Simulation summary

Crystal  Symmetry  Case  Theory  Remark  Result  experimental value
MnAlO3  P-1, No. 2  Zn atom occupying a Mn lattice site, 1 in every 6 substituted  DFT-r2SCAN  -  total magnetic moment per cell 3 Bohr magnetons; highest spin magnetic moment among all atomic sites 3.254 Bohr magnetons  -
(001) rock-salt tin(II) selenide surface  Fm-3m, No. 225  17.8 Å thin film  MS2  -  surface energy 0.19 J m⁻²  -
TaNbN2  P-6m2, No. 187  neutral Ta antisite on the Nb site, 36-atom simulation cell  DFT-PBEsol  -  density of states within about 0.4 eV of the Fermi energy 0.188 states/eV per atom  -
(10-10) Ta2NbC3 surface  P-3m1, No. 164  5.5 Å thin film  optB88-vdW  -  density of states within about 0.2 eV of the Fermi energy 0.376 states/eV per atom  -
In4AlGaPAs5  Cm, No. 8  -  DFT-PBEsol  -  volume per atom 25.8 Å3/atom  -
(010) CdZnO2 surface  Cm, No. 8  8.5 Å thin film  DFT (LDA)  -  electron affinity 5.25 eV  -
NaBiS2 (sodium bismuth disulfide)  R-3m, No. 166  (11-20) slab, 4.1 Å thin film  DFT-PBE  -  electron affinity 2.66 eV  -
(11-20) InGaPAs surface  P3m1, No. 156  8.3 Å thin film  DFT-PBE  -  valence band maximum below the vacuum level 5.26 eV  -
Hf3C2N  I4/mmm  neutral Hf vacancy (next to 5 C and 1 N), 30-atom cell  DFT-PBEsol  -  density of states within about 0.4 eV of the Fermi energy 0.243 states/eV per atom  -
(10-10) PdAuSn2 surface  P-3m1, No. 164  3.7 Å thin film  DFT-PBE  -  surface energy 0.62 J m⁻²  -
Cu2GaAlS4  I-4, No. 82  neutral Cu antisite on the Ga site, 32-atom simulation cell  PBEsol+D3  doubtful  total magnetic moment per cell 0.152 Bohr magnetons; highest spin magnetic moment among all atomic sites 0.015 Bohr magnetons  -
Ti4Pt4Ge3Si  Amm2, No. 38  neutral vacancy on the Ti sublattice (site 2 of 3), 24-atom host supercell, chemical potentials taken from the elemental phases  DFT-PBE  doubtful: it includes the strain energy of another functional's geometry  formation enthalpy 3.84 eV  -
(001) Hf2NbN3 surface  Immm, No. 71  4.7 Å thin film  DFT-PBE  doubtful: it includes the strain energy of another functional's geometry  surface energy 2.77 J m⁻²  -
(010) monoclinic calcium dicarbide-II surface  -  8.2 Å thin film  DFT-PBEsol  -  valence band maximum below the vacuum level 5.30 eV  -
A-type Y2O3  P-3m1  -  DFT-PBE  -  calculated largest energy gap near the Fermi level 4.205 eV; calculated ε(lowest unoccupied) − ε(highest occupied) 4.205 eV  Y2O3 (cubic, Ia-3): band gap 5.6 eV
Zn3STe2  Cm, No. 8  -  PET-MAD-S 1.6 (machine-learned potential)  -  minimum optical phonon frequency ω_min at the Γ point (imaginary modes negative) 50.55 cm⁻¹  -
(110) HfZr2N3 surface  I4/mmm, No. 139  6.9 Å thin film  rev-vdW-DF2  -  density of states within about 0.2 eV of the Fermi energy 0.342 states/eV per atom  -
Pd  Fm-3m  (111) surface, 9.0 Å film  PW91  -  work function Φ 5.40 eV  work function 5.44 eV ((111) face)
Mg4ZnCd2O7  Cm, No. 8  -  DFT-r2SCAN  -  electron band mass 0.28 m₀  -
NbW3S4Se4  Cm, No. 8  2D sheet, layer count 2  rev-vdW-DF2  -  density of states within about 0.2 eV of the Fermi energy 0.393 states/eV per atom  -
ScGaAl2N4  Pm  under +3% of biaxial strain in the (010) plane ({11-20} on the underlying hexagonal axes)  HSE06+D3(BJ)-ATM  -  calculated largest energy gap near the Fermi level 4.037 eV; calculated ε(lowest unoccupied) − ε(highest occupied) 4.037 eV  -
InGaSb2  P3m1, No. 156  -  r²SCAN+D4  doubtful: it includes the strain energy of another functional's geometry  formation energy -0.17 eV atom⁻¹  -
Mg2GeSiO6  R3, No. 146  In atom occupying a Si lattice site, 1 in every 4 substituted  DFT-r2SCAN  -  calculated largest energy gap near the Fermi level 4.718 eV; calculated ε(lowest unoccupied) − ε(highest occupied) 0.000 eV  -
Al2SeS  -  Sb substituting for Se in a sheet, 1 in 9  DFT-HSE06  -  calculated largest energy gap near the Fermi level 1.171 eV; calculated ε(lowest unoccupied) − ε(highest occupied) 0.256 eV; highest spin magnetic moment among all atomic sites 0.280 Bohr magnetons  -